Simulation summary

| Compound | Symmetry | Functional | K0 [GPa] | experiment |
|---|---|---|---|---|
| ordered LuP0.75Sb0.25 | Cmmm | PET-OMat-S (machine-learned potential) | 81 | - |
| HfGeSe | P4/nmm | PET-OMAD-S (machine-learned potential) | 113 | - |
| AlIr2Sn2 | P-3m1 | DFT (PBEsol) | 161 | - |
| HgSb2S4 | C2/m | PET-OMat-S+D3(BJ) (machine-learned potential) | 32 | - |
| Ta2NbWRu2 | Cmmm | PET-OMAD-S (machine-learned potential) | 244 | - |
| V3FeO6 | R3 | PET-OMat-S (machine-learned potential) | 172 | - |
| MnScAlS2Se2 | P1 | PET-OMat-S (machine-learned potential) | 30 | - |
| BiScO2S | P4mm | SevenNet-l3i5 (machine-learned potential) | 90 | - |
| Ti7AlN2 | Fm-3m | SevenNet-0 (machine-learned potential) | 125 | - |
| MgTaNi2 | P4/mmm | SevenNet-l3i5 (machine-learned potential) | 102 | - |
| α-BIBO | - | DFT (r2SCAN) | 51 | bulk modulus = 38 GPa (high-pressure powder XRD) |
| TaWSi2 | Amm2 | hybrid DFT (HSE06) | 225 | - |